Simulation summary

Compound  Symmetry  Functional  Calculated band gap [eV]  observed
Fr2GeH6  Fm-3m  r2SCANh  2.34  -
CsTe2O6  R-3m  HSE06  1.52  band gap = 1.36 eV (powder, diffuse reflectance)
Au3KPo2  P-3m1  HSE06  1.10  -
double perovskite BiEuBa2O6  C2/m  r2SCAN  0.51  -